CaMoO3(SeO3) (P21) by r2SCAN+rVV10 → volume per atom 14 A^3/atom
BaSiN2 (Cmce, no. 64) by DFT (PBEsol) → mean linear thermal expansion coefficient at 300 K (full QHA, PBEsol) 9.0 ppm/K, fraction of the positive thermal expansion canceled by negative-Grüneisen modes at 300 K (PBEsol) 3 %
NiMnF6 (R-3) by r2SCAN+rVV10 → density ρ 4.37 g/cm^3, decomposition energy ΔEd (compound minus competing phases) -85 meV/atom, E_coh 4.27 eV per atom
lutetium oxysulfide (Pnma, no. 62) by DFT (r2SCAN) → computed Eg^dir 3.21 eV; vs experimental value: Lu2O2S (P-3m1): band gap 4.48 eV (powder, diffuse reflectance)